First-principles data

Crystal  Symmetry  Case  Functional  Result  experiment
hexagonal Zn3S2Te  P63mc, no. 186  -  r2SCANh  calculated smallest valence-to-conduction band gap at the same k-point 1.314 eV  -
monoclinic radium telluride (RaTe2)  C2/c, no. 15  -  DFT (PBEsol)  CBM effective mass 0.10 mₑ  -
trigonal rubidium lithium iridium bromide (Rb2LiIrBr6)  P-3m1, no. 164  -  r2SCAN meta-GGA  total (electronic + ionic) dielectric constant 7.6  -
trigonal calcium manganese phosphide (CaMn2P2)  P-3m1, no. 164  -  PBEsol+U+SOC  electronic density of states near the Fermi level (within about 0.2 eV) 0.668 states/eV per atom; max. atomic spin moment ms 1.704 μB; largest orbital moment magnitude on any atom 0.009 μB  -
triclinic CsYIn2I4Br2  P1, no. 1  uniaxially strained by -1% along [001]  HSE06 hybrid DFT  calculated smallest valence-to-conduction band gap at the same k-point 3.133 eV  -
layered lithium niobite  -  (11-20) in-plane biaxial strain of +0.8%  r2SCAN meta-GGA  lattice parameter a 2.918 Å; c-axis length 10.50 Å; theoretical density 5.686 g/cm³; avg. NN distance rNN 2.122 Å; shortest center-to-vertex distance in the Nb coordination polyhedron 2.137 Å; longest center-to-vertex distance in the Nb coordination polyhedron 2.147 Å  unstrained LiNbO2 (P63/mmc): a = 2.921, c = 10.459 Å (diffraction)
NiSi  P4/nmm  on the lattice of PdSi  HSE06 hybrid DFT  lowest zone-centre optic mode frequency (negative when imaginary) 128.2 1/cm  -
tetragonal strontium scandium arsenide (SrScAs)  P4/nmm, no. 129  -  MACE-MPA-0 (machine-learned potential)  lowest zone-centre optic mode frequency (negative when imaginary) 56.96 1/cm  -